## trigonal MgZn4CdO6 [No. 156], under biaxial strain of +0.8% in the (0001) plane
HSE06@PBE results
calculated direct band gap: 1.905 eV

## hexagonal SnC [No. 186]
AM05 results
calculated direct band gap: 0.891 eV

## Janus SnSSe [No. 156], +1.5% biaxial strain parallel to (0001), zero out-of-plane strain
HSE06@PBE results
calculated direct band gap: 1.682 eV

## TlTaS3 [Pnma], +2.25% uniaxial strain along [100]
PBE0@PBE results
calculated direct band gap: 2.024 eV
experiment: unstrained TlTaS3 (Pnma): optical gap = 0.78 eV (at an unstated temperature)

## orthorhombic tridymite (SiO2) [No. 20]
HSE06@PBE results
calculated direct band gap: 7.352 eV
experiment: SiO2 (P42/mnm): optical gap = 8.75 eV (single crystal, 290 K, optical absorption threshold)

## wurtzite GaAs [P63mc], -1.2% biaxial strain in the (0001) plane
DFT (PBEsol) results
calculated direct band gap: 0.188 eV
experiment: unstrained GaAs (zincblende, F-43m): band gap = 1.43 eV

## OsPAs [Pmn21]
r2SCAN meta-GGA results
calculated direct band gap: 1.183 eV

## tetragonal Sr2ZrSnO6 [No. 87]
HSE06@PBE results
calculated direct band gap: 6.048 eV

## tetragonal LiNbO3 [No. 99]
HSE06@PBE results
remark: doubtful: the cells may differ in a second way, such as a distortion that only some of them made, so their differences needn't come from the stated change
calculated direct band gap: 4.608 eV
experiment: LiNbO3 (R3c): smallest direct gap = 3.9 eV (single crystal, 298 K, direct transition)

## rhombohedral PbSiCTe [No. 160], P = 2 GPa
HSE06@PBE results
calculated direct band gap: 0.897 eV

## rhombohedral MgZnO2 [No. 160]
HSE06@PBE results
calculated direct band gap: 3.459 eV
experiment: MgZnO2 (alloy, P63mc): band gap = 4.5 eV (film)

## In2Ga3AlN6 [P3m1], +1.6% biaxial strain in the (11-20) plane
HSE06@PBE results
calculated direct band gap: 1.283 eV

## CdZn3O4 [Cm]
HSE06@PBE results
calculated direct band gap: 1.875 eV
experiment: CdZn3O4 (alloy, P63mc): band gap = 2.46 eV (film, near-band-edge luminescence)

## LiAlCl4, two-dimensional structure
HSE06 hybrid DFT results
calculated direct band gap: 6.085 eV

## HgZn3S4 [P3m1], +1.5% biaxial strain in the (0001) plane
r2SCAN meta-GGA results
calculated direct band gap: 1.125 eV

## monoclinic H2TaNbO6 [No. 15]
HSE06@PBE results
calculated direct band gap: 5.797 eV